crystal & symmetry & system & functional & remark & result & experimental value \\
\hline
Zr$_2$Ti$_2$PbSb & I4mm & - & WC & - & formation energy per atom -0.42 eV atom⁻¹ & - \\
In3Ga2As2Sb3 & R3m & - & AM05 & doubtful: it includes the strain energy of another functional's geometry & formation energy per atom -0.14 eV atom⁻¹ & - \\
SrCaAg$_2$Cu$_2$Si$_4$ & C222 & - & DFT (PBEsol) & - & longitudinal sound speed in the polycrystalline material 5.380 km/s; aggregate shear-wave velocity V$_S$ 3.007 km/s; Debye temperature (elastic) 382.2 K & - \\
Rb2SrSnS4 & I-42m & on the lattice of K2SrSnS4 & TASK & - & theoretical minimum direct band gap 3.776 eV & - \\
K$_2$BaSnI$_6$ & R3 & uniaxial strain ε = +1.6% along [11$\bar{2}$0] & DFT (PBEsol) & - & frequency of the lowest Γ-point optical mode (negative values denote imaginary frequencies) 26.27 cm-1 & - \\
SrZrSi$_2$O$_7$ & C2 & - & r²SCAN+D3(BJ) & without LO-TO splitting & top zone-centre optical mode 986 cm-1 & - \\
HgPbSn$_2$S$_3$Se & Pm & - & DFT (PBEsol) & - & frequency of the lowest Γ-point optical mode (negative values denote imaginary frequencies) 35.10 cm-1 & - \\
TlInTeS$_4$ & I$\bar{4}$ & - & EV93 & doubtful & m$_h$* (harmonic average over directions) 2.215 m_e & - \\
ThCr2Si2-type LaCo2P2 & I4/mmm & at 4 GPa & HSE06 hybrid DFT & - & magnetic moment 0.33 μB/atom & LaCo2P2 (I4/mmm): net moment 0.184 μB/atom (at 2 K, from Arrott plots of the magnetisation, on a single crystal) \\
RaAlO$_6$I & P312 & - & r²SCAN+D4 & - & average volume per atom 14.8 Å³/atom & - \\
Ti2RuSi2 & P4/mbm & - & DFT-LDA & doubtful: it includes the strain energy of another functional's geometry & formation energy per atom -0.85 eV atom⁻¹ & - \\
Mo$_2$Ga$_2$C & P6$_3$/mmc & - & DFT (PBEsol) & - & stiffness matrix element C33 374.7 GPa; stiffness matrix element C44 85.22 GPa; Poisson's ratio (Hill) 0.270; longitudinal sound speed in the polycrystalline material 6.023 km/s; aggregate shear-wave velocity V$_S$ 3.383 km/s; Debye temperature (elastic) 463.4 K & - \\
YGa$_2$AlN$_4$ & I$\bar{4}$ & - & r²SCAN+rVV10 & - & theoretical E$_{gap}$ 2.44 eV & - \\
Sc$_6$S$_2$Se$_2$Te$_5$ & C2/m & - & r2SCAN meta-GGA & - & m$_h$* (harmonic average over directions) 0.323 m_e & - \\
NiSi$_2$P$_3$ & Imm2 & - & DFT (PBEsol) & without LO-TO splitting & top zone-centre optical mode 508 cm-1 & - \\
Sc$_4$Au$_3$In & R$\bar{3}$m & at 3 GPa & HISS & - & theoretical E$_{gap}$ 0.00 eV & - \\
TiPdPt & P63/mmc & - & PET-OMAD-S (machine-learned potential) & without LO-TO splitting & top zone-centre optical mode 256 cm-1 & - \\
AgAlO$_2$ & P6$_3$/mmc & - & PET-MAD-S 1.6 (machine-learned potential) & - & average volume per atom 11.0 Å³/atom & volume 11.09 Å³/atom (diffraction) \\
Rh$_3$AsP & I2$_1$2$_1$2$_1$ & +2.4% (100) biaxial strain, out-of-plane dimension fixed & DFT (PBEsol) & without LO-TO splitting & top zone-centre optical mode 376 cm-1 & - \\
La$_2$NiO$_2$ & I4/mmm & - & HSE06 hybrid DFT & without LO-TO splitting & top zone-centre optical mode 302 cm-1 & - \\
ZnGePAs & Cc & - & HSEsol+SOC & - & m$_h$* (harmonic average over directions) 0.189 m_e; Hill shear modulus 50.28 GPa; Young's modulus E in the Hill approximation 125.1 GPa; maximum zone-centre phonon frequency ω$_{max}$ of the modelled cell 393.8 cm-1; Poisson's ratio (Hill) 0.244; longitudinal sound speed in the polycrystalline material 5.525 km/s & - \\
BaCaZnAu$_2$ & I$\bar{4}$m2 & - & r2SCAN meta-GGA & - & average DOS within approximately ±0.2 eV of the Fermi level 0.581 states/eV per atom; intraband plasma frequency ω$_p$ (isotropic average) 3.856 eV; basal-plane Drude plasma energy ħω_p 3.747 eV; ω$_p$ ∥ c 4.063 eV; ρ × λ (directional average) 17.87 10⁻¹⁶ Ω m²; in-plane ρλ product 18.71 10⁻¹⁶ Ω m² & - \\
AgGaO$_2$ & I$\bar{4}$2d & uniaxial strain ε = -1.2% along [110] & r2SCAN meta-GGA & - & ΔE vs. the undeformed cell 0.477 meV/atom; uniaxial stress (tension positive) -0.944 GPa & - \\
SrMg2P2 & P-3m1 & - & DFT (PBEsol) & without LO-TO splitting & top zone-centre optical mode 312 cm-1 & - \\
NaSr$_2$InI$_4$Br$_2$ & P1 & - & r²SCAN+D3(BJ)-ATM & - & average volume per atom 41.5 Å³/atom & - \\
HfZrO4 & P21/m & - & DFT (PBEsol) & - & formation energy per atom -3.60 eV atom⁻¹ & - \\
PtTe$_2$ & Fd$\bar{3}$m & - & DFT (PBEsol) & - & average volume per atom 28.6 Å³/atom & PtTe2 (P-3m1): volume 24.43 Å³/atom (diffraction) \\
GaNbO$_4$ & I$\bar{4}$ & uniaxial strain ε = +2% along [110] & PET-OMAD-S (machine-learned potential) & - & average volume per atom 25.1 Å³/atom & unstrained GaNbO4 (C2): volume 12.59 Å³/atom (diffraction) \\
ordered InP$_{0.4}$As$_{0.6}$ & Cm & - & r2SCAN meta-GGA & without LO-TO splitting & top zone-centre optical mode 319 cm-1 & - \\
FeC$_2$N$_2$Se$_2$ & C2/m & - & r²SCAN+rVV10 & not the ground state & average volume per atom 18.1 Å³/atom & - \\
AsBrSr$_{2}$ & R-3m & - & DFT (PBEsol) & - & static relative permittivity 13.1 & - \\
TaRuN & P4/nmm & - & r2SCAN meta-GGA & - & ρλ figure of merit for c-axis transport 44.18 10⁻¹⁶ Ω m² & - \\